compound, space group, case, theory, result, measured
PtCu2, Immm, -, PBEsol, density of states within about 0.2 eV of the Fermi energy 0.416 states/eV per atom; average electron speed at the Fermi level 6.391 10⁵ m/s; Hill shear modulus 61.35 GPa; E_Hill 167.2 GPa; ν_VRH 0.363; longitudinal wave velocity of the polycrystalline aggregate 4.511 km/s, -
B1 zirconium nitride, -, under 16 GPa pressure, r2SCAN, density of states within about 0.2 eV of the Fermi energy 0.304 states/eV per atom; average electron speed at the Fermi level 10.97 10⁵ m/s; intraband plasma frequency ωp (isotropic average) 9.292 eV; ρ0λ averaged over transport directions 6.428 10⁻¹⁶ Ω m², "ZrN (Fm-3m): plasma energy 7.66 eV (film, 295 K, Drude-Lorentz fit to published optical spectra)"